Calculated properties

Crystal	Symmetry	Case	Theory	Remark	Result	expt.
tantalum vanadium carbide (TaV2C2)	Cmc21, #36	-	r2SCAN	-	D_calc 9.551 g/cm³; average nearest-neighbor distance ⟨d_NN⟩ 2.050 Å; a-axis length 3.015 Å; b-axis lattice constant 9.731 Å; lattice parameter c 7.273 Å; ⟨d_NN⟩ (Ta site, 4-fold coordination) 2.253 Å	-
SrPdSb2O6	R3, #146	cell parameters taken from SrPdBi2O6	HSE06	-	calculated electronic band gap 1.7 eV	-
V-Ru compound VRu5	Cmmm, #65	-	PBEsol	-	average volume per atom 13 Å³ per atom	-
Heusler TaCo2Al	-	-1% (110) biaxial strain	OFR2	-	net magnetization 0.5 μ_B/atom	unstrained TaCo2Al (Fm-3m): saturation moment per atom 0.375 μB
Ru2Pt2PdMn2Ni	C2/m, #12	-	PET-OMat-S (machine-learned potential)	-	Voigt–Reuss–Hill shear modulus 106.1 GPa; isotropic Young's modulus in the Voigt–Reuss–Hill (VRH) scheme 268.8 GPa; ν (Hill average) 0.267; v_L (polycrystal) 5.080 km/s; v_t (polycrystal) 2.866 km/s; Debye temperature from elastic constants 394.4 K	-
manganese iron silicide (MnFe14Si)	Cmmm, #65	under uniaxial strain of +1.5% in the [100] direction	PET-OMat-S (machine-learned potential)	-	strain-induced change in total energy 1.085 meV atom⁻¹; longitudinal stress in uniaxial tension (+) or compression (−) 2.016 GPa	-
vacancy-ordered double perovskite Cs2SnBr6	Fm-3m	-	PBEsol	without LO-TO splitting	ω_max(Γ) 206 cm⁻¹	highest zone-centre phonon 222 cm⁻¹ (298 K, nu3 (t1u) mode)
In4AlPAs4	Imm2, #44	-	PBEsol	-	Voigt–Reuss–Hill shear modulus 29.67 GPa; isotropic Young's modulus in the Voigt–Reuss–Hill (VRH) scheme 76.53 GPa; ν (Hill average) 0.290; estimated Vickers hardness (empirical correlation) 4.480 GPa; v_L (polycrystal) 4.419 km/s; v_t (polycrystal) 2.405 km/s	-
Y-Au-Al compound YAu2Al	Fm-3m, #225	-	HSE06	-	calculated electronic band gap 0.0 eV	-
WVSTe3	P3m1	spins alternating (0001) planes	MGGAC	-	net magnetization 0.0 μ_B/atom	-
V-Au compound VAu3	P63/mmc, #194	-	PBEsol+SOC	-	net magnetization 0.0 μ_B/atom	-
bismuth gallium telluride (BiGaTe3)	R3m, #160	-	PBEsol	-	density of electronic states g(E) within roughly 0.2 eV on either side of the Fermi level 0.640 states/eV per atom	-
lanthanum platinum silicide (LaPt4Si)	Cmmm, #65	-	r2SCAN	-	reflectivity R(λ = 589 nm) 59.93 %; optical constant n at 589 nm 2.629; extinction coefficient κ (λ = 589 nm) 3.616; optical constant n at 193 nm 1.710; extinction coefficient κ (λ = 193 nm) 1.653	-
NbSn3S5Se3	Cm, #8	under 2 GPa	r2SCAN	-	average volume per atom 24 Å³ per atom	-
Sr2CuO2I	R-3m	-2.4% biaxial strain in the (0001) plane, other dimensions held	WC	-	strain-induced change in total energy 11.26 meV atom⁻¹; average of the two in-plane principal stresses (tension taken as positive) -3.412 GPa	-
Ba2BiSbO6	R-3, #148	+1% (0001) biaxial strain	GW (G0W0@HSE06)	-	calculated electronic band gap 3.4 eV	-
MgLu2SiO6	R-3, #148	-	r²SCAN+rVV10	-	m_e* 0.43 m_e	-
F	C2/m, #12	-	r²SCAN+D3(BJ)	doubtful	a-axis length 5.278 Å; b-axis lattice constant 3.101 Å; lattice parameter c 3.920 Å; average nearest-neighbor distance ⟨d_NN⟩ 1.399 Å	-
barium ruthenium nitride (Ba2RuN2)	I4/mmm, #139	-	LDA	doubtful: it includes the strain energy of another functional's geometry	formation energy -0.5 eV atom⁻¹	-
Co2CrGaO6	R3	+1.6% biaxial strain in the (0001) plane, other dimensions held	PBEsol	-	largest single-site spin moment (m_max) 2.563 Bohr magnetons; median optical transition energy 1.282 eV; strain-induced change in total energy 7.601 meV atom⁻¹; average of the two in-plane principal stresses (tension taken as positive) 8.725 GPa	-
Cd-Ag-Ga compound Cd6Ag2Ga	P-3m1, #164	-	r2SCAN	-	calculated electronic band gap 0.0 eV	-
Ru-Rh-Ni-Al compound Ru4Rh2NiAl7	C2/m, #12	-	HSE06	-	density of electronic states g(E) within roughly 0.4 eV on either side of the Fermi level 0.201 states/eV per atom	-
Ga2B4N5Sb	P3m1, #156	-	OFR2	-	calculated electronic band gap 0.0 eV	-
copper gallium iron oxide (Cu2GaFeO4)	P-6m2, #187	applied [1-100]–[0001] shear of +2.25%	BEEF-vdW	-	density of electronic states g(E) within roughly 0.4 eV on either side of the Fermi level 0.382 states/eV per atom; spin polarization around the Fermi energy -20.08 %; largest single-site spin moment (m_max) 3.856 Bohr magnetons	-
Ga7AlTeSe7	P3m1, #156	+1% [1-100] uniaxial strain, lateral dimensions fixed	rev-vdW-DF2	-	calculated electronic band gap 0.4 eV	-
B5PAs3Sb	R3m, #160	-0.5% (0001) biaxial strain	GFN1-xTB (tight binding)	-	m_e* 0.38 m_e	-
K2HgCl4	C2/m	-	PBEsol	without LO-TO splitting	ω_max(Γ) 261 cm⁻¹	-
Mg-In-Zn-Sn compound MgIn2ZnSn2	Ibam, #72	-	r2SCAN	-	density of electronic states g(E) within roughly 0.4 eV on either side of the Fermi level 0.351 states/eV per atom	-
Sb4SSe3Te2	R3m, #160	-	rev-vdW-DF2	doubtful: the gap is so narrow that the bands may be inverted	m_e* 0.47 m_e	-
La2GeBr2	P-3m1, #164	-	rev-vdW-DF2	-	a-axis length 4.401 Å; lattice parameter c 9.862 Å; D_calc 5.123 g/cm³; average nearest-neighbor distance ⟨d_NN⟩ 3.070 Å	-
ZnB2GeN4	I-42m	-	HSE06	-	average volume per atom 8 Å³ per atom	-
MnFe3PtNi3	Imm2	+0.5% biaxial strain in the (001) plane	r2SCAN	-	longest Fe bond length in the first coordination shell 2.642 Å; strain perpendicular to the (001) plane -0.524 %	-